Crystal	Space group	measured	Method	Average volume per atom [Å³/atom]
Fr2AmTe3O12	R-3m	-	DFT-r2SCAN	16.4
Ag2Mg3I8	C2/m, #12	-	r²SCAN+rVV10	33.8
Fe4Ni5Pt3	P-1, #2	-	DFT-r2SCAN	12.4
Zr6GaBi2	P-62m, #189	-	DFT-r2SCAN	22.9
C4H17MnN3O10S	P-1, #2	-	r²SCAN+U+rVV10	9.2
SrPt4As6	C2/c, #15	-	DFT-r2SCAN	19.8
Ti8Sn2Te	C2/m, #12	-	DFT-r2SCAN	18.3
(C4H4N2)(C4H4O4)	P-1, #2	volume 9.76 Å³/atom (120 K, diffraction)	r²SCAN+rVV10	9.2
LiGdMnO3	Cmcm	-	r²SCAN+U	12.0
Na2CeNp2S6	C2/m, #12	-	r²SCAN+rVV10	25.4
Zn3MnSe4	P-43m, #215	-	DFT-r2SCAN	23.4
Pb2SiO4 (dilead silicate)	P-1, #2	Pb2SiO4 (C2): volume 16.01 Å³/atom (diffraction)	DFT-r2SCAN	16.1
Tl3Ac2NpS6	C2/m	-	r²SCAN+rVV10	29.6
InBrCl2	P-1, #2	-	r²SCAN+rVV10	27.9
Hf2TiPd	P4/mmm, #123	-	DFT-r2SCAN	18.9
Mn2RhAuN	P4/mmm, #123	-	DFT-r2SCAN	13.1
CoMn2Fe3(PO4)6	P1	-	r²SCAN+U	11.9
YNiRhB2C	I-4m2	-	DFT-r2SCAN	11.4
C12H30Cl2N2NiO6	P-1, #2	-	r²SCAN+rVV10	7.9
C6H3Br3O2	P212121	volume 14.42 Å³/atom (120 K, diffraction)	r²SCAN+rVV10	14.1
VW2Mo5	I4/mmm, #139	-	DFT-r2SCAN	15.4
MoNi6Sb	Pmm2	-	DFT-r2SCAN	12.0
HfTiRh2	Cmcm	-	DFT-r2SCAN	16.1
Li2PuAt6	P-31m	-	r²SCAN+rVV10	38.5
Cs2Cu2AuI6	C2/m, #12	-	r²SCAN+rVV10	37.3
PbFeCl5	C2/c, #15	-	r²SCAN+U+rVV10	31.8
La4AuAsS2	P2/m, #10	-	r²SCAN+rVV10	27.4
Cs2TeI4Cl2	I4/mmm, #139	-	r²SCAN+rVV10	40.4
Ca2Cu3Ga4	Fmmm, #69	-	DFT-r2SCAN	17.9
Li2Ba2RuO6	C2/m, #12	-	DFT-r2SCAN	12.7
Rb3Cu2NiF9	C2, #5	-	r²SCAN+U	13.8
LaYAu3	Cmcm	-	DFT-r2SCAN	24.3